Simulation summary

HSE06 run on NaAuC2 (P4/mmm) finished: computed minimum direct band gap = 2.245 eV
PBE0 run on tetradymite-type Bi2Te2Se (R-3m), +3% uniaxial strain along [1-100], other dimensions held finished: computed minimum direct band gap = 1.128 eV; vs lab value: unstrained Bi2Te2Se (kawazulite, rhombohedral tetradymite-type, R-3m): band gap = 0.28 eV (295 K, infrared transmission)
r2SCAN+rVV10 run on anti-K2NiF4-type Ca4Sb2O finished: computed minimum direct band gap = 1.512 eV
HSE06 run on MgHgSn2P4 (I-4), +1.6% uniaxial strain along [001], other dimensions held finished: computed minimum direct band gap = 1.234 eV, energy relative to the unstrained structure = 1.820 meV per atom, σ_uniaxial (tensile > 0) = 1.444 GPa
LMBJ run on Rb3NbSeTe3 (R3m), -1.2% (0001) biaxial strain finished: computed minimum direct band gap = 1.616 eV
PBEsol+SOC run on ThOsH6 (R-3m), at 4 GPa finished: computed minimum direct band gap = 2.307 eV
PBE0 run on KNCO (R3m) finished: computed minimum direct band gap = 6.769 eV
OFR2 run on CsVN2 (Fd-3m) finished: computed minimum direct band gap = 0.645 eV
GW (G0W0 from HSE06) run on ScAlN2 (P3m1) finished: computed minimum direct band gap = 4.995 eV
vdW-DF-cx run on CaH4Se2Br2 (C2/m) finished: computed minimum direct band gap = 3.253 eV
HSE06 run on AgAlSe2 (R-3m) finished: computed minimum direct band gap = 2.222 eV; vs lab value: AgAlSe2 (chalcopyrite, I-42d): band gap = 2.55 eV
r2SCAN-L run on MgCdZnS3 (P63mc) finished: computed minimum direct band gap = 2.064 eV
LDA run on Li2HgSiS2Se2 (C2) finished: computed minimum direct band gap = 1.701 eV
HSE06 run on Ba3Zn2P4 (C2/m) finished: computed minimum direct band gap = 0.358 eV, GH = 31.63 GPa, E_VRH = 77.99 GPa, ν_VRH = 0.233, speed of sound (longitudinal, polycrystalline) = 4.372 km s⁻¹, polycrystalline transverse sound velocity = 2.580 km s⁻¹
MS-B86bl run on HfSe2 (R-3m), at 4 GPa (remark: doubtful: the gap is so narrow that the bands may be crossed or inverted) finished: computed minimum direct band gap = 1.436 eV; vs lab value: HfSe2 (1T, P-3m1) at ambient pressure: smallest direct gap = 2.02 eV (reflectivity)
vdW-DF-C09 run on MgAl2TiO6 (R-3) finished: computed minimum direct band gap = 3.466 eV
GW (G0W0 from r2SCAN) run on K2Pb2S3 (C2/m) finished: computed minimum direct band gap = 2.263 eV
DD-RSH-CAM run on Al2TeSe4 (I4/m), -3% uniaxial strain along [110], other dimensions held finished: computed minimum direct band gap = 2.700 eV
r²SCAN run on B1 CdO, -1.6% [001] uniaxial strain (remark: doubtful: the gap is so narrow that the bands may be crossed or inverted) finished: computed minimum direct band gap = 1.461 eV; vs lab value: unstrained CdO (Fm-3m): smallest direct gap = 2.28 eV
BEEF-vdW run on zircon-type LuPO4, at 4 GPa finished: computed minimum direct band gap = 6.221 eV; vs lab value: LuPO4 (I41/amd) at ambient pressure: optical gap = 8.6 eV (host exciton creation energy)
DD-RSH-CAM run on SrAuSF (P4/nmm) finished: computed minimum direct band gap = 2.003 eV
PBEsol+D3(BJ) run on Ag2SnGeBr6 (R3) finished: computed minimum direct band gap = 2.465 eV
DD-r2SCANH run on Te2O2I7F (P1) finished: computed minimum direct band gap = 2.288 eV
HSE06 run on In2Al2PSb3 (Pmm2), using the In2Al2AsSb3 cell parameters finished: computed minimum direct band gap = 0.918 eV
HSE06 run on RbYO2 (P63/mmc) finished: computed minimum direct band gap = 5.335 eV
DD-r2SCANH+SOC run on In3AlSb4 (R3m) finished: computed minimum direct band gap = 0.487 eV
rMGGAC run on RuC4O4 (Ibam) finished: computed minimum direct band gap = 2.547 eV
sX-LDA run on Pb2Sb2O4BrCl (Amm2), +0.8% [001] uniaxial strain finished: computed minimum direct band gap = 2.558 eV
HSE06 run on Ca2AlBiO6 (I4/m), on the lattice of Sr2AlBiO6 finished: computed minimum direct band gap = 2.542 eV
HSE06+D3 run on CH3Cl (Cmc21), at 6 GPa finished: computed minimum direct band gap = 7.586 eV
r²SCAN run on K3Zn2F7 (I4/mmm), +1.6% biaxial strain in the (100) plane finished: computed minimum direct band gap = 6.242 eV
HSE12 run on Na2YBiO4 (P2/m), at 2.5 GPa finished: computed minimum direct band gap = 3.776 eV